Calculated properties

compound, space group, system, theory, remark, result, lab value
ScTi2FeO6, R3, -, MS0, -, largest local magnetic moment (spin contribution) 3.633 μB, -
triclinic C8H24Cl2CuN4O8, P-1, -, PBEsol+D3(BJ), -, largest local magnetic moment (spin contribution) 0.512 μB, -
UCuAs2, P4/nmm, "+1.5% biaxial strain in the (001) plane, other dimensions held", DFT-r2SCAN, "doubtful: differences from other cells or methods may come from unequal k-meshes, smearings or other settings", largest local magnetic moment (spin contribution) 2.275 μB, -
triclinic CuV2O6, P-1, (001)-plane biaxial strain: -2.4%, N12-SX, -, largest local magnetic moment (spin contribution) 0.748 μB, "unstrained CuV2O6 (triclinic, P-1): ordered moment = 0.7 μB (for Cu, 0 K, powder neutron diffraction with NMR extrapolation)"
trigonal Cs2NaVI6, P-3m1, shear strain of +1.5% between the [1-100] and [0001] directions, DFT-HSE06, -, largest local magnetic moment (spin contribution) 1.996 μB, -
monoclinic Cr2MoTe6, C2/m, -, DFT-HSE06, doubtful, largest local magnetic moment (spin contribution) 3.150 μB, -
C8H12Cl4N4O2V2, P-1, -, rVV10, -, largest local magnetic moment (spin contribution) 0.674 μB, -
triclinic C10H2CuF12O4, P-1, at p = 1 GPa, optB86b-vdW+U+SOC, -, largest local magnetic moment (spin contribution) 0.654 μB; magnitude of the largest atomic orbital magnetic moment 0.036 μB, -
rhombohedral TiMnO3, R3c, at p = 2.5 GPa, DFT-r2SCAN, -, largest local magnetic moment (spin contribution) 4.419 μB, "TiMnO3 (R3c) at ambient pressure: ordered moment = 3.9 μB (for Mn, 2 K, neutron diffraction)"
tetragonal Sr2CuTeO6, I4/m, -, DFT-PBEsol, -, largest local magnetic moment (spin contribution) 0.603 μB, "ordered moment = 0.69 μB (tetragonal double perovskite, powder, for Cu, 1.5 K, neutron diffraction)"
rhombohedral LiLu2FeO6, R-3, 120° spin spiral, PBEsol+U, -, largest local magnetic moment (spin contribution) 2.620 μB; total energy with respect to the ferromagnetically initialised state -1.524 meV per Fe atom, -
rhombohedral Mg2CoCuO6, R3, lattice fixed to that of Mg2IrCuO6, DFT-r2SCAN, -, largest local magnetic moment (spin contribution) 1.363 μB, -
Tl2Mn3Se4, Fmmm, -, PBEsol+SOC, not the ground state, largest local magnetic moment (spin contribution) 3.022 μB; magnitude of the largest atomic orbital magnetic moment 0.055 μB, -
rhombohedral Li2MnTeO6, R3, 120° spin spiral, DFT-PBEsol, -, largest local magnetic moment (spin contribution) 2.616 μB; ΔE vs. the calculation with initially parallel spins 0.926 meV per Mn atom, -
BeMnTe2, I-42d, -, WC, not the ground state, largest local magnetic moment (spin contribution) 4.180 μB, -
rhombohedral Ti7In4, R-3m, "+1% [0001] uniaxial strain, lateral dimensions fixed", DFT-PBEsol, doubtful, largest local magnetic moment (spin contribution) 0.351 μB, -